Experimentally, NbO (Pm-3m) has a volume of 12.44 Å³/atom (diffraction). r2SCAN meta-GGA predicts that NbO (Fm-3m) (no spin) has an atomic volume of 11.0 Å3/atom.